First-principles data

PET-OMat-S (machine-learned potential) predicts that TlVCSn [P3m1] has a ΔE_f of 0.94 eV/atom. GGA-PBE gives Al5BN3P3 [Cm] (at 12 GPa) a density of states N(E) averaged over approximately E_F ± 0.4 eV of 0.146 states/eV per atom. r²SCAN predicts that barium strontium titanium oxide (Ba2SrTi3O9) [P4/mmm] (uniaxially strained by -4.5% along [100]) has an orientationally averaged effective hole mass (harmonic average) of 1.195 m0, a strain energy of 25.21 meV/atom and an axial stress under uniaxial loading (tensile positive) of -14.97 GPa. GGA-PBEsol gives KCuAgI3 [Pmm2] a lowest q = 0 optical phonon frequency ν_opt (minus sign if imaginary) of 29.66 cm^-1. optB88-vdW predicts that intermetallic RuCu3 [P-6m2] (lattice fixed to that of NiCu3) has a density of states N(E) averaged over approximately E_F ± 0.2 eV of 0.679 states/eV per atom and a Fermi velocity averaged over the Fermi surface of 5.028 10⁵ m/s. AM05+U predicts that TiSi2O6 [C2] has an atomic volume of 15.4 Å^3/atom. r²SCAN predicts that BaSrF2Cl2 [Imma] (uniaxially strained by +1.5% along [001]) has an atomic volume of 21.8 Å^3/atom. r²SCAN+rVV10 gives LiCNi3 [Pm-3m] a density of states N(E) averaged over approximately E_F ± 0.2 eV of 0.599 states/eV per atom, a spin polarisation of the electronic states near the Fermi level of 47.44 % and a maximum atom-resolved spin moment of 0.281 Bohr magnetons. WC gives Hg2Zn5S6Se [R3m] an atomic volume of 21.6 Å^3/atom. SCAN gives zincblende tin carbide an atomic volume of 16.0 Å^3/atom. PBEsol0 gives hafnium titanate [Pc] (uniaxially strained by +1% along [100]) a calculated minimum direct band gap of 5.204 eV. PET-OMat-S (machine-learned potential) gives cubic tricobalt tetroxide an atomic volume of 9.6 Å^3/atom. In experiments on Co3O4 (Fd-3m), the volume is 9.43 Å³/atom (301 K, diffraction). GGA-PBEsol gives Sc2InAlN4 [Pmmm] (at 5 GPa) a calculated bandgap energy of 0.78 eV. r²SCAN+D3(BJ) predicts that tetragonal BiOI [P4/nmm] has an electron effective mass of 0.30 m0. GGA-PBEsol gives a sheet of CoCrS2Br2 (+1% in-plane biaxial strain) (remark: doubtful) a density of states N(E) averaged over approximately E_F ± 0.2 eV of 0.236 states/eV per atom and a spin polarisation of the electronic states near the Fermi level of 23.56 %. PBE+D3(BJ) predicts that ReSSe [R3m] has an atomic volume of 17.9 Å^3/atom. GGA-PBEsol gives RuO2 [Pa-3] a mass per unit volume of 7.901 g/cm^3, an average distance from each atom to its closest neighbor of 1.973 Å, an a of 4.818 Å and a minimum nearest-neighbour distance for Ru of 1.973 Å. As measured, it has a = 4.859 Å (time-of-flight neutron powder diffraction). As measured, RuO2 (rutile, P42/mnm) has a density of 6.97 g/cm³. GFN1-xTB (tight binding) predicts that hexagonal-diamond Ge [P63/mmc] (+3.6% biaxial strain in the (10-10) plane) has a strain energy of 23.73 meV/atom and a mean in-plane stress (negative in compression) of 4.092 GPa. DFT-LDA gives barium bismuth oxide (Ba3Bi2O6) [I4/mmm] (remark: doubtful: it includes the strain energy of another functional's geometry) a ΔE_f of -2.31 eV/atom. PET-OMat-S (machine-learned potential) gives iridium cobalt silicide (IrCo3Si4) [Pm] (remark: without LO-TO splitting) a highest phonon wavenumber at q = 0 (without LO–TO splitting) of 457 cm^-1. GGA-PBEsol gives cadmium zinc oxide (CdZn3O4) [P3m1] an elastic stiffness c44 of 23.64 GPa, a polycrystalline Poisson's ratio ν (Hill average) of 0.391, a polycrystalline P-wave velocity of 5.321 km/s, an isotropic aggregate V_S of 2.255 km/s and a θ_D from the mean sound velocity of 324.9 K. GGA-PBEsol predicts that niobium molybdenum nitride (NbMoN2) [Pmm2] has a lowest q = 0 optical phonon frequency ν_opt (minus sign if imaginary) of 202.8 cm^-1. DFT-LDA predicts that cubic zinc sulphide has an atomic volume of 18.5 Å^3/atom. Measurements on it find a volume of 19.09 Å³/atom (diffraction). MACE-MPA-0 (machine-learned potential) predicts that ruthenium cobalt nickel silicide (RuCoNiSi6) [P3m1] (+2% (0001) biaxial strain) has an atomic volume of 14.1 Å^3/atom.